Calculated properties

According to TM, ScSI (space group R-3m) (remark: doubtful: it includes the strain energy of another functional's geometry) has a formation enthalpy of -1.74 eV per atom. According to DFT-PBEsol, cubic FrCsAgGaF6 (space group F-43m, No. 216) has a formation enthalpy of -2.41 eV per atom. At the DFT-r2SCAN level, rhombohedral Cd4ZnTe5 (space group R3m, No. 160) shows a formation enthalpy of -0.55 eV per atom. At the PET-OMat-S (machine-learned potential) level, Zn8Te7S (space group P3m1) shows a formation enthalpy of -0.50 eV per atom. At the DFT-PBEsol level, tetragonal Sc2IrAg (space group P4/mmm, No. 123) shows a formation enthalpy of -0.64 eV per atom. According to DFT (LDA), tetragonal CaAg2SnSe4 (space group I-4, No. 82) has a formation enthalpy of -0.56 eV per atom. At the BEEF-vdW level, tetragonal ScAl2N3 (space group I-4m2, No. 119) shows a formation enthalpy of -1.39 eV per atom. At the DFT-r2SCAN level, monoclinic AlInGaBSb2As2 (space group Pm, No. 6) shows a formation enthalpy of -0.08 eV per atom. According to PET-OMAD-S (machine-learned potential), monoclinic MgCdZnS3 (space group Cm, No. 8) has a formation enthalpy of -0.95 eV per atom. According to DFT-r2SCAN, rhombohedral MnMoF6 (space group R-3, No. 148) has a formation enthalpy of -2.78 eV per atom. At the mBEEF level, tetragonal VGe2 (space group I4/mmm, No. 139) shows a formation enthalpy of -0.18 eV per atom. At the DFT-HSE06 level, orthorhombic Ga2Al2PSb3 (space group Fmm2, No. 42) shows a formation enthalpy of -0.32 eV per atom. According to DFT-r2SCAN, monoclinic InGa2AlN2P2 (space group Pm, No. 6) has a formation enthalpy of -0.37 eV per atom. According to DFT-PBEsol, tetragonal LuGe2NbO8 (space group I-4, No. 82) has a formation enthalpy of -2.42 eV per atom. At the vdW-DF-cx level, tetragonal Sc2RuNi (space group P4/mmm, No. 123) shows a formation enthalpy of -0.60 eV per atom. According to PBEsol+D3, Ba2La4S7O (space group R3m) (remark: doubtful: it includes the strain energy of another functional's geometry) has a formation enthalpy of -2.32 eV per atom. At the RPA@r2SCAN level, rhombohedral LiCNS (space group R3m, No. 160) shows a formation enthalpy of -0.45 eV per atom. At the vdW-DF-C09 level, orthorhombic Ca3SeC3 (space group Cmmm, No. 65) shows a formation enthalpy of -0.60 eV per atom. At the DFT-PBEsol level, Mo3W2Ru (space group P4/mmm) shows a formation enthalpy of 0.12 eV per atom. According to DFT-PBEsol, orthorhombic Fe3CuNi2Ge2 (space group Fmmm, No. 69) has a formation enthalpy of -0.14 eV per atom. At the r2SCAN-L level, TaSi4C4Sn (space group P3m1) shows a formation enthalpy of 0.15 eV per atom. At the SOGGA11 level, hexagonal NbCoGe (space group P63mc, No. 186) shows a formation enthalpy of -0.57 eV per atom. At the SevenNet-0+D3(BJ) (machine-learned potential) level, monoclinic MgCdZn2Te2S2 (space group Cm, No. 8) shows a formation enthalpy of -0.69 eV per atom. At the DFT-PBEsol level, Y2MoWO8 (space group C2) shows a formation enthalpy of -2.76 eV per atom. According to r2SCAN+SOC, orthorhombic In4AlP4As (space group Imm2, No. 44) has a formation enthalpy of -0.43 eV per atom. According to DFT-PBEsol, Fe5Rh (space group C2/m) has a formation enthalpy of 0.02 eV per atom. According to DFT (LDA), tetragonal Pt2InGa (space group P4/mmm, No. 123) (remark: doubtful: it includes the strain energy of another functional's geometry) has a formation enthalpy of -0.46 eV per atom. According to AM05, orthorhombic VCrPt4 (space group Pmmm, No. 47) (remark: doubtful: it includes the strain energy of another functional's geometry) has a formation enthalpy of -0.36 eV per atom. At the PET-MAD-S 1.6 (machine-learned potential) level, trigonal CsPbBiI6 (space group P312, No. 149) shows a formation enthalpy of -1.05 eV per atom. At the MS-PBEl level, orthorhombic NbWAl (space group Imma, No. 74) (remark: doubtful: it includes the strain energy of another functional's geometry) shows a formation enthalpy of -0.10 eV per atom. According to DFT-PBEsol, GaAs (space group P63/mmc) has a formation enthalpy of -0.02 eV per atom. In the lab, GaAs (F-43m) shows a formation enthalpy of -71 kJ/mol (298 K, thermochemical tables). According to DFT-PBEsol, trigonal Ni2In2Ge (space group P-3m1, No. 164) has a formation enthalpy of -0.20 eV per atom.